First-principles data

ScYAl2O6 [Imm2, No. 44] by HSE06 → theoretical minimum direct band gap 5.629 eV
GaB2As2P [Amm2] by HSE06 → theoretical minimum direct band gap 0.850 eV
NaMgHBr2 [Pmmm], at 0.5 GPa by HSE06@PBE → theoretical minimum direct band gap 5.111 eV
Sc2In2AlN5 [R3m, No. 160], uniaxially strained by -2.25% along [0001] by PBEsol → theoretical minimum direct band gap 1.633 eV
Cs2PbGeI6 [Fm-3m], +3% biaxial strain in the (001) plane by PBEsol → theoretical minimum direct band gap 0.827 eV
GeSi2O6 [C222, No. 21], at 4 gigapascals by HSE03 → theoretical minimum direct band gap 6.098 eV
Y4Sb2Te3 [P-43m, No. 215] by PBE0 → theoretical minimum direct band gap 1.136 eV
In2Si2O7 [C2/m], -1% biaxial strain in the (001) plane by HSE06@PBE → theoretical minimum direct band gap 4.773 eV
γ-CuI [F-43m] by GW (G0W0@PBE) → theoretical minimum direct band gap 2.124 eV; vs experiment: band gap = 2.95 eV (298 K)
ordered MgSe0.75S0.25 [P-43m, No. 215] by PBEsol0 → theoretical minimum direct band gap 4.294 eV
Li2TiF6 [P42/mnm, No. 136], uniaxial ε_[100] = -1.5%, ε_⊥ = 0 by B3LYP → theoretical minimum direct band gap 6.819 eV
LaLuAl2O6 [P-3m1] by r2SCAN → theoretical minimum direct band gap 4.365 eV
CoAsO3 [R3c, No. 161], biaxially strained by +1% in the (0001) plane by PBE (remark: doubtful: the gap is so narrow that the bands may be crossed or inverted) → theoretical minimum direct band gap 0.422 eV
K2BaMgP2O8 [P-3m1, No. 164], biaxially strained by -1.5% in the (0001) plane by r2SCAN → theoretical minimum direct band gap 6.565 eV
InAl2P3 [P3m1, No. 156], at 8 gigapascals by HSE06@PBE → theoretical minimum direct band gap 3.003 eV
kalsilite KAlSiO4 [P31c, No. 159] by rSCAN → theoretical minimum direct band gap 5.202 eV
CdHgZn2S4 [P3m1, No. 156] by optB88-vdW → theoretical minimum direct band gap 0.628 eV
CsKGe2Br6 [Pm, No. 6], same cell size and shape as CsRbGe2Br6 by PBE0@PBE → theoretical minimum direct band gap 4.861 eV
Te2P2O9 [Cc], +1.5% uniaxial strain along [100] by PBE → theoretical minimum direct band gap 3.636 eV; vs experiment: unstrained Te2P2O9 (Cc): band gap = 4.3 eV
NaLiTa2O4 [P-3m1, No. 164] by LDA → theoretical minimum direct band gap 1.599 eV
tetragonal BaTiO3, uniaxially strained by +1% along [100] by HSE06 → theoretical minimum direct band gap 3.606 eV; vs experiment: unstrained BaTiO3 (P4mm): smallest direct gap = 3.05 eV (298 K, optical absorption)
zinc blende GaN [F-43m, No. 216], biaxially strained by +0.8% in the (001) plane by HSE06@PBE → theoretical minimum direct band gap 2.913 eV; vs experiment: unstrained GaN (zincblende, F-43m): band gap = 3.3 eV (0 K)
ScAlCO [P63mc] by HSE06 → theoretical minimum direct band gap 3.515 eV
paraelectric LiNbO3 [R-3c, No. 167] by PBE → theoretical minimum direct band gap 2.579 eV; vs experiment: LiNbO3 (R3c): smallest direct gap = 3.8 eV (single crystal, optical absorption)
SrPbZr2O6 [P4/mmm] by r2SCAN → theoretical minimum direct band gap 3.595 eV
MgZnSiO4 [I212121, No. 24], [010]–[100] shear strain: +1.5% by PBEsol+D3 → theoretical minimum direct band gap 3.545 eV
Sr2HfGeO6 [Fm-3m, No. 225], same cell size and shape as Sr2HfSnO6 by HSE06@PBE → theoretical minimum direct band gap 4.987 eV
K2ZnZrO4 [F-43m, No. 216] by HSE06@PBE → theoretical minimum direct band gap 3.540 eV
LiSbS2 [R-3m, No. 166], uniaxially strained by +1% along [11-20] by PBE0@PBE → theoretical minimum direct band gap 2.002 eV
Hf3N2O3 [Cmcm] by PBE0 → theoretical minimum direct band gap 5.521 eV
MgCdZn2O4 [P3m1, No. 156], uniaxial ε_[11-20] = +2%, ε_⊥ = 0 by HSE06@PBE → theoretical minimum direct band gap 1.905 eV
cubic CsPbBr3 [Pm-3m, No. 221] by GW (G0W0@PBE) → theoretical minimum direct band gap 2.422 eV